Simulation summary

TaNb₃Ti₂C₃ (P3m1, No. 156) | r2SCAN+rVV10+SOC | volume: 14 A^3/atom
Ca₄GeTe₅ (I4, No. 79) | DFT-PBEsol | formation enthalpy: -1.3 eV per atom
SnGe₂SiO₈ (C2/m, No. 12) | B3LYP | calculated minimum direct energy gap: 3.931 eV
Sc₂Co₂MnCuGe₄ (C222, No. 21) | MACE-MPA-0 (machine-learned potential) | lowest zone-center optical phonon frequency (negative if imaginary): 71.21 cm⁻¹
Rh3Co (Pm-3m) | optB86b-vdW | total magnetic moment per atom: 0.7 μ_B/atom
β-mercury sulfide, +3% (001) biaxial strain | DFT-r2SCAN | calculated energy band gap: 0.0 eV; vs lab value: HgS (F-43m): optical gap = 0.54 eV (film, absorption edge from transmission and reflection)
La2AgIn3 (P3m1), at 4.5 GPa | HISS | volume: 26 A^3/atom
BiSb₃SeTe₅ (R3m, No. 160) | rVV10 | formation enthalpy: -0.2 eV per atom
SiGe₄C (Cm, No. 8) | DFT-PBEsol | calculated energy band gap: 0.0 eV
Rh₂Ni₃ (Immm, No. 71) | DFT-r2SCAN (remark: doubtful: two programs disagree under PBEsol) | total magnetic moment per atom: 0.9 μ_B/atom
CsCaLaI6 (P312) | DFT-PBEsol (remark: without LO-TO splitting) | highest-frequency Γ mode without LO–TO splitting: 186 cm⁻¹
KSnH (Ama2, No. 40) | r2SCAN0 | calculated minimum direct energy gap: 1.668 eV